Computed values

Mg6PbO8 (Fm-3m) by PBEsol+D3(BJ) -> atomic volume 10.4 Å3/atom
AuInS4 (gold indium sulfide) (C2/m, monoclinic) by r2SCAN -> atomic volume 21.4 Å3/atom
CoAl intermetallic (Pmmn, orthorhombic) by EAM (force field) (remark: doubtful: it relaxed to a cell whose proportions differ from the given one's by over 8%) -> atomic volume 13.8 Å3/atom
Au2Al2SeS3 (C2, monoclinic) by optB88-vdW -> atomic volume 21.9 Å3/atom
In2Ga2BN5 (I-4m2, tetragonal) by WC -> atomic volume 11.7 Å3/atom
CsHSe (P-1) by HSE06 -> atomic volume 35.1 Å3/atom
L12 ZnPt3 by HSE06 -> atomic volume 14.7 Å3/atom; vs measured: volume = 14.75 Å³/atom (diffraction)
Pb3SiGe4 (Pmm2, orthorhombic) by HSE06 -> atomic volume 28.8 Å3/atom